Calculated properties

Within mBEEF, Ca2NiN2 [I4/mmm] is found to have a largest spin moment on one atom of 1.103 μB.
Within HSE06+D3(BJ), ZrTaSTe3 [P3m1] is found to have an elastic constant C33 of 73.01 GPa, an elastic constant C44 of 31.41 GPa and a Poisson's ratio (Hill average) of 0.212.
Within r²SCAN+D3(BJ), C10H12O8 [P-1] (under 4.5 GPa pressure) is found to have a longest distance from C to its first shell of neighbours of 1.484 Å and a change in volume of -16.44 %.
Mn2Co3Pt4Ni3 [P2/m] (biaxial ε_∥ = +1.5%, (001) plane) was studied in MACE-MPA-0 (machine-learned potential), where its volume equals 13.3 Å³ per atom.
VHfS4 [I-4] (NSP calculation) was studied in r2SCAN meta-GGA, where its computed band gap equals 0.00 eV.
In3Ga2As3Sb2 [Imm2] was studied in SevenNet-0 (machine-learned potential), where its energy of formation equals -0.19 eV per atom.
HfSnPtTe6 [P3m1] (under 4.5 GPa pressure) was studied in DFT-LDA, where its density of states within about 0.2 eV of the Fermi level equals 0.427 states/eV per atom.
Nb2WCo5Ni4 [Pmm2] was studied in SevenNet-l3i5 (machine-learned potential), where its energy of formation equals -0.11 eV per atom.
MgZnSn2O6 [R3] (at the lattice parameters of ZnCdSn2O6) was studied in DFT-LDA, where its computed smallest direct gap equals 1.330 eV.
Ca3La6BC2Pb3 [C2/m] was studied in r2SCAN meta-GGA, where its energy of formation equals -0.52 eV per atom.
Within HSE06 hybrid DFT, Sr5N2Se2 [C2/m] (biaxial ε_∥ = -3%, (001) plane) is found to have a mean electron mass of 0.28 electron masses.
Within MS-PBEl, SrBi2O6 [P-31m] (under 7.5 GPa pressure) is found to have a volume of 15.3 Å³ per atom. When SrBi2O6 (P-31m) at ambient pressure is measured, the volume is 15.77 Å³/atom (diffraction).
Sc8In2AlGa [Imm2] was studied in OFR2, where its density of states within about 0.4 eV of the Fermi level equals 1.112 states/eV per atom.
CeGa [Cmcm] was studied in DFT-LDA, where its density of states within about 0.2 eV of the Fermi level equals 3.739 states/eV per atom, its mean Fermi velocity equals 0.768 10⁵ m/s, its spin polarisation near the Fermi level equals 56.96 % and its largest spin moment on one atom equals 0.546 μB.
Within r2SCAN meta-GGA, AgTePSe [R3m] is found to have an energy of formation of 0.13 eV per atom.
Within PET-MAD-S 1.6 (machine-learned potential), RuS2 (ruthenium disulfide) [P63/mmc] (remark: doubtful: it includes the strain energy of another functional's geometry) is found to have an energy of formation of -0.27 eV per atom. As measured, RuS2 (Pa-3) has a formation enthalpy of -206 kJ/mol (298 K).
Within SCAN+rVV10, ScVIr6 [P4/mmm] is found to have a computed band gap of 0.00 eV.
Mg2TiCd [P4/mmm] was studied in WC, where its volume equals 19.2 Å³ per atom.
Within GAM, ordered Cd0.2Zn0.8Se [I4/mmm] (at the lattice parameters of PbZn4Se5) is found to have a computed band gap of 0.00 eV. In experiments on Cd0.2Zn0.8Se (alloy, zincblende, F-43m), the band gap is 2.37 eV (film, 300 K, spectroscopic ellipsometry).
Within r2SCAN meta-GGA, NpAl3 [Pm-3m] ([110] axis strained uniaxially by +4.5%) (remark: not the ground state; doubtful; without LO-TO splitting) is found to have a top optical phonon of 271 cm⁻¹.
Sc8TiP6 [R-3] (under 1.5 GPa pressure) was studied in HSE06 hybrid DFT, where its computed band gap equals 0.00 eV.
Within TASK, ordered In0.5Ga0.5N [P-3m1] (remark: doubtful) is found to have a hole mass (harmonic mean over directions) of 0.671 m_e.
Within DFT (PBEsol), Fe4NiGa2 [R-3m] ((0001) biaxial strain, ε_∥ = +1.5%, ε_⊥ = 0) is found to have a mean distance to the nearest neighbour of 2.438 Å, a shortest distance from Fe to its first shell of neighbours of 2.361 Å and a longest distance from Fe to its first shell of neighbours of 2.924 Å.
Within DFT (PBEsol), Mn2Fe3Pt2Ni [Pmm2] (remark: not the ground state; doubtful: it relaxed to a cell whose proportions differ from the given one's by over 8%) is found to have a lowest optical phonon at the zone centre (negative if imaginary) of 55.16 cm⁻¹.
InGa6P5As2 [R3m] was studied in r2SCAN meta-GGA, where its hole mass (harmonic mean over directions) equals 0.281 m_e.
Within TASK, Na2LiSbSe4 [I-4] is found to have an onset of strong absorption (10 per μm) of 2.912 eV, a reflectance at 589 nm of 15.04 %, a refractive index at 589 nm of 2.267, an extinction coefficient at 589 nm of 0.000, a refractive index at 193 nm of 1.437 and an extinction coefficient at 193 nm of 1.770.
PbMn2F6 [P-31m] was studied in LDA+U, where its net moment equals 1.11 μB per atom.
Ta2SnS6 [P1] (ordered variant in Cm) was studied in HSE06+D3(BJ) (remark: doubtful: it includes the strain energy of another functional's geometry), where its energy relative to the C2/m order equals 1.952 meV/atom.
Within r2SCAN meta-GGA, CaZrTi2O7 [C2] is found to have a mean electron mass of 2.71 electron masses.
C6F6 [P21/c] was studied in DFT-LDA, where its hole mass (harmonic mean over directions) equals 3.156 m_e.
Ce3ZnN [P4/mmm] was studied in SevenNet-0 (machine-learned potential) (remark: doubtful: it relaxed to a cell whose proportions differ from the given one's by over 8%), where its volume equals 20.8 Å³ per atom.
Within HSE06 hybrid DFT, Pb4CdSe2Te3 [I4mm] is found to have a density of 7.840 g/cm³, a mean distance to the nearest neighbour of 3.032 Å, a lattice constant a of 4.467 Å, a lattice constant c of 31.45 Å and a mean distance from the Cd site to its 6 nearest neighbours of 3.096 Å.